Computed values

Within Boltzmann equation in PET-MAD, on a structure that the potential relaxed and DFT didn't, monoclinic Zr$_{4}$O$_{5}$N$_{2}$ (Cc, monoclinic) (temperature: 300) is found to have an off-diagonal fraction κ$_{OD}$/κ$_{L}$ at 300 K (phonon Boltzmann transport, MLFF) of 25.08 %, a four-phonon scattering rate normalized to the total rate for heat-carrying phonons at 300 K (BTE with MLP force constants) of 7.1 %, a phonon mean free path at 50% cumulative lattice thermal conductivity at 300 K (BTE, machine-learning potential) of 62.1 nm, a κ$_{L}$ along a at 300 K (MLIP, BTE) of 4.05 W/mK, a lattice thermal conductivity along the b axis at 300 K from the Boltzmann transport equation with a machine-learning potential of 4.00 W/mK and a κ$_{L}$,c(300 K) from MLIP + phonon BTE of 3.91 W/mK.
monoclinic titanium vanadium oxide (TiVO$_{4}$) (P2$_{1}$/m, monoclinic) (temperature: 300) was studied in Boltzmann equation in PET-OMat, on a structure that the potential relaxed and DFT didn't, where its off-diagonal fraction κ$_{OD}$/κ$_{L}$ at 300 K (phonon Boltzmann transport, MLFF) equals 16.93 %, its four-phonon scattering rate normalized to the total rate for heat-carrying phonons at 300 K (BTE with MLP force constants) equals 10.6 %, its phonon mean free path at 50% cumulative lattice thermal conductivity at 300 K (BTE, machine-learning potential) equals 15.1 nm, its κ$_{L}$ along a at 300 K (MLIP, BTE) equals 3.11 W/mK, its lattice thermal conductivity along the b axis at 300 K from the Boltzmann transport equation with a machine-learning potential equals 6.18 W/mK and its κ$_{L}$,c(300 K) from MLIP + phonon BTE equals 3.10 W/mK.
tetragonal SnAl$_{4}$Sb$_{2}$Se (I-42m, tetragonal) (temperature: 300) was studied in Boltzmann equation in PET-MAD, on a structure that the potential relaxed and DFT didn't, where its off-diagonal fraction κ$_{OD}$/κ$_{L}$ at 300 K (phonon Boltzmann transport, MLFF) equals 0.33 %, its four-phonon scattering rate normalized to the total rate for heat-carrying phonons at 300 K (BTE with MLP force constants) equals 12.3 %, its phonon mean free path at 50% cumulative lattice thermal conductivity at 300 K (BTE, machine-learning potential) equals 254.1 nm, its κ$_{L}$ along a at 300 K (MLIP, BTE) equals 22.09 W/mK, its lattice thermal conductivity along the b axis at 300 K from the Boltzmann transport equation with a machine-learning potential equals 22.09 W/mK and its κ$_{L}$,c(300 K) from MLIP + phonon BTE equals 20.09 W/mK.
Within Boltzmann equation in PET-OMat, on a structure that the potential relaxed and DFT didn't, rhombohedral terbium orthoborate (R-3c, rhombohedral) (temperature: 300) is found to have an off-diagonal fraction κ$_{OD}$/κ$_{L}$ at 300 K (phonon Boltzmann transport, MLFF) of 5.90 %, a four-phonon scattering rate normalized to the total rate for heat-carrying phonons at 300 K (BTE with MLP force constants) of 6.4 %, a phonon mean free path at 50% cumulative lattice thermal conductivity at 300 K (BTE, machine-learning potential) of 14.7 nm, a κ$_{L}$ along a at 300 K (MLIP, BTE) of 4.78 W/mK, a lattice thermal conductivity along the b axis at 300 K from the Boltzmann transport equation with a machine-learning potential of 4.78 W/mK and a κ$_{L}$,c(300 K) from MLIP + phonon BTE of 5.24 W/mK.
Within Boltzmann equation in PET-MAD, on a structure that the potential relaxed and DFT didn't, orthorhombic tin monosulfide (Ama2, orthorhombic) (temperature: 300) is found to have an off-diagonal fraction κ$_{OD}$/κ$_{L}$ at 300 K (phonon Boltzmann transport, MLFF) of 5.38 %, a four-phonon scattering rate normalized to the total rate for heat-carrying phonons at 300 K (BTE with MLP force constants) of 9.0 %, a phonon mean free path at 50% cumulative lattice thermal conductivity at 300 K (BTE, machine-learning potential) of 10.3 nm, a κ$_{L}$ along a at 300 K (MLIP, BTE) of 3.23 W/mK, a lattice thermal conductivity along the b axis at 300 K from the Boltzmann transport equation with a machine-learning potential of 0.67 W/mK and a κ$_{L}$,c(300 K) from MLIP + phonon BTE of 2.26 W/mK. As measured, SnS (Pnma) has a thermal conductivity of 3.03 W/(m K) (single crystal, 298 K, lattice part, before Se alloying) and a thermal conductivity of 1.23 W/(m K) (polycrystal, 295 K, less the electrons' part, laser flash).
orthorhombic rubidium sodium calcium iodide (RbNaCaI$_{4}$) (Pnma, orthorhombic) (temperature: 300) was studied in Boltzmann equation in PET-MAD, on a structure that the potential relaxed and DFT didn't, where its off-diagonal fraction κ$_{OD}$/κ$_{L}$ at 300 K (phonon Boltzmann transport, MLFF) equals 27.00 %, its four-phonon scattering rate normalized to the total rate for heat-carrying phonons at 300 K (BTE with MLP force constants) equals 20.0 %, its phonon mean free path at 50% cumulative lattice thermal conductivity at 300 K (BTE, machine-learning potential) equals 4.4 nm, its κ$_{L}$ along a at 300 K (MLIP, BTE) equals 0.26 W/mK, its lattice thermal conductivity along the b axis at 300 K from the Boltzmann transport equation with a machine-learning potential equals 0.66 W/mK and its κ$_{L}$,c(300 K) from MLIP + phonon BTE equals 0.25 W/mK.
NaScSe2 (R-3m) (temperature: 300) was studied in Boltzmann equation in PET-MAD, on a structure that the potential relaxed and DFT didn't, where its off-diagonal fraction κ$_{OD}$/κ$_{L}$ at 300 K (phonon Boltzmann transport, MLFF) equals 2.87 %, its four-phonon scattering rate normalized to the total rate for heat-carrying phonons at 300 K (BTE with MLP force constants) equals 13.0 %, its phonon mean free path at 50% cumulative lattice thermal conductivity at 300 K (BTE, machine-learning potential) equals 14.6 nm, its κ$_{L}$ along a at 300 K (MLIP, BTE) equals 6.64 W/mK, its lattice thermal conductivity along the b axis at 300 K from the Boltzmann transport equation with a machine-learning potential equals 6.64 W/mK and its κ$_{L}$,c(300 K) from MLIP + phonon BTE equals 2.35 W/mK.
triclinic magnesium niobium oxide (MgNb$_{6}$O$_{16}$) (P1, triclinic) (temperature: 300) was studied in Boltzmann equation in PET-MAD, on a structure that the potential relaxed and DFT didn't, where its off-diagonal fraction κ$_{OD}$/κ$_{L}$ at 300 K (phonon Boltzmann transport, MLFF) equals 20.43 %, its four-phonon scattering rate normalized to the total rate for heat-carrying phonons at 300 K (BTE with MLP force constants) equals 4.2 %, its phonon mean free path at 50% cumulative lattice thermal conductivity at 300 K (BTE, machine-learning potential) equals 17.0 nm, its κ$_{L}$ along a at 300 K (MLIP, BTE) equals 4.34 W/mK, its lattice thermal conductivity along the b axis at 300 K from the Boltzmann transport equation with a machine-learning potential equals 4.42 W/mK and its κ$_{L}$,c(300 K) from MLIP + phonon BTE equals 3.99 W/mK.
cubic Ni$_{3}$Hg$_{2}$TeO$_{8}$ (P4$_{3}$32, cubic) (temperature: 300) was studied in Boltzmann equation in PET-OMat, on a structure that the potential relaxed and DFT didn't, where its off-diagonal fraction κ$_{OD}$/κ$_{L}$ at 300 K (phonon Boltzmann transport, MLFF) equals 39.11 %, its four-phonon scattering rate normalized to the total rate for heat-carrying phonons at 300 K (BTE with MLP force constants) equals 5.6 %, its phonon mean free path at 50% cumulative lattice thermal conductivity at 300 K (BTE, machine-learning potential) equals 12.6 nm, its κ$_{L}$ along a at 300 K (MLIP, BTE) equals 1.14 W/mK, its lattice thermal conductivity along the b axis at 300 K from the Boltzmann transport equation with a machine-learning potential equals 1.14 W/mK and its κ$_{L}$,c(300 K) from MLIP + phonon BTE equals 1.14 W/mK.
monoclinic Zn$_{2}$CdK$_{2}$GeTe$_{6}$ (C2/c, monoclinic) (temperature: 300) was studied in Boltzmann equation in PET-MAD, on a structure that the potential relaxed and DFT didn't, where its off-diagonal fraction κ$_{OD}$/κ$_{L}$ at 300 K (phonon Boltzmann transport, MLFF) equals 53.88 %, its four-phonon scattering rate normalized to the total rate for heat-carrying phonons at 300 K (BTE with MLP force constants) equals 15.1 %, its phonon mean free path at 50% cumulative lattice thermal conductivity at 300 K (BTE, machine-learning potential) equals 4.7 nm, its κ$_{L}$ along a at 300 K (MLIP, BTE) equals 0.37 W/mK, its lattice thermal conductivity along the b axis at 300 K from the Boltzmann transport equation with a machine-learning potential equals 0.29 W/mK and its κ$_{L}$,c(300 K) from MLIP + phonon BTE equals 0.18 W/mK.
Within Boltzmann equation in PET-OMat, on a structure that the potential relaxed and DFT didn't, hexagonal yttrium copper oxide (Y$_{3}$Cu$_{3}$O$_{7}$) (P6$_{3}$/m, hexagonal) (temperature: 300) is found to have an off-diagonal fraction κ$_{OD}$/κ$_{L}$ at 300 K (phonon Boltzmann transport, MLFF) of 5.87 %, a four-phonon scattering rate normalized to the total rate for heat-carrying phonons at 300 K (BTE with MLP force constants) of 7.7 %, a phonon mean free path at 50% cumulative lattice thermal conductivity at 300 K (BTE, machine-learning potential) of 101.2 nm, a κ$_{L}$ along a at 300 K (MLIP, BTE) of 6.70 W/mK, a lattice thermal conductivity along the b axis at 300 K from the Boltzmann transport equation with a machine-learning potential of 6.70 W/mK and a κ$_{L}$,c(300 K) from MLIP + phonon BTE of 5.89 W/mK.
monoclinic copper silver phosphide (CuAgP$_{4}$) (P2$_{1}$, monoclinic) (temperature: 300) was studied in Boltzmann equation in PET-MAD, on a structure that the potential relaxed and DFT didn't, where its off-diagonal fraction κ$_{OD}$/κ$_{L}$ at 300 K (phonon Boltzmann transport, MLFF) equals 19.00 %, its four-phonon scattering rate normalized to the total rate for heat-carrying phonons at 300 K (BTE with MLP force constants) equals 14.0 %, its phonon mean free path at 50% cumulative lattice thermal conductivity at 300 K (BTE, machine-learning potential) equals 6.5 nm, its κ$_{L}$ along a at 300 K (MLIP, BTE) equals 0.65 W/mK, its lattice thermal conductivity along the b axis at 300 K from the Boltzmann transport equation with a machine-learning potential equals 0.98 W/mK and its κ$_{L}$,c(300 K) from MLIP + phonon BTE equals 0.96 W/mK.
orthorhombic phosphorus pentoxide (Fdd2, orthorhombic) (temperature: 300, grain: 20) was studied in Boltzmann equation in PET-MAD, on a structure that the potential relaxed and DFT didn't, where its off-diagonal fraction κ$_{OD}$/κ$_{L}$ at 300 K (phonon Boltzmann transport, MLFF) equals 19.89 %, its four-phonon scattering rate normalized to the total rate for heat-carrying phonons at 300 K (BTE with MLP force constants) equals 24.6 %, its phonon mean free path at 50% cumulative lattice thermal conductivity at 300 K (BTE, machine-learning potential) equals 3.2 nm, its κ$_{L}$ along a at 300 K (MLIP, BTE) equals 2.95 W/mK, its lattice thermal conductivity along the b axis at 300 K from the Boltzmann transport equation with a machine-learning potential equals 3.33 W/mK and its κ$_{L}$,c(300 K) from MLIP + phonon BTE equals 1.75 W/mK.
trigonal ordered Ga$_{0.25}$Al$_{0.75}$N (P3m1, trigonal) (temperature: 300, grain: 20) was studied in Boltzmann equation in PET-MAD, on a structure that the potential relaxed and DFT didn't, where its off-diagonal fraction κ$_{OD}$/κ$_{L}$ at 300 K (phonon Boltzmann transport, MLFF) equals 0.00 %, its four-phonon scattering rate normalized to the total rate for heat-carrying phonons at 300 K (BTE with MLP force constants) equals 2.0 %, its phonon mean free path at 50% cumulative lattice thermal conductivity at 300 K (BTE, machine-learning potential) equals 266.3 nm, its κ$_{L}$ along a at 300 K (MLIP, BTE) equals 173.95 W/mK, its lattice thermal conductivity along the b axis at 300 K from the Boltzmann transport equation with a machine-learning potential equals 173.95 W/mK and its κ$_{L}$,c(300 K) from MLIP + phonon BTE equals 80.39 W/mK.
NaAgIn2Se4 (R-3m) (temperature: 300) was studied in Boltzmann equation in PET-MAD, on a structure that the potential relaxed and DFT didn't, where its off-diagonal fraction κ$_{OD}$/κ$_{L}$ at 300 K (phonon Boltzmann transport, MLFF) equals 33.29 %, its four-phonon scattering rate normalized to the total rate for heat-carrying phonons at 300 K (BTE with MLP force constants) equals 15.4 %, its phonon mean free path at 50% cumulative lattice thermal conductivity at 300 K (BTE, machine-learning potential) equals 2.3 nm, its κ$_{L}$ along a at 300 K (MLIP, BTE) equals 1.10 W/mK, its lattice thermal conductivity along the b axis at 300 K from the Boltzmann transport equation with a machine-learning potential equals 1.10 W/mK and its κ$_{L}$,c(300 K) from MLIP + phonon BTE equals 0.52 W/mK.
orthorhombic SiPS (Pbam, orthorhombic) (temperature: 300) was studied in Boltzmann equation in PET-MAD, on a structure that the potential relaxed and DFT didn't, where its off-diagonal fraction κ$_{OD}$/κ$_{L}$ at 300 K (phonon Boltzmann transport, MLFF) equals 0.35 %, its four-phonon scattering rate normalized to the total rate for heat-carrying phonons at 300 K (BTE with MLP force constants) equals 10.0 %, its phonon mean free path at 50% cumulative lattice thermal conductivity at 300 K (BTE, machine-learning potential) equals 63.4 nm, its κ$_{L}$ along a at 300 K (MLIP, BTE) equals 13.38 W/mK, its lattice thermal conductivity along the b axis at 300 K from the Boltzmann transport equation with a machine-learning potential equals 14.30 W/mK and its κ$_{L}$,c(300 K) from MLIP + phonon BTE equals 39.70 W/mK.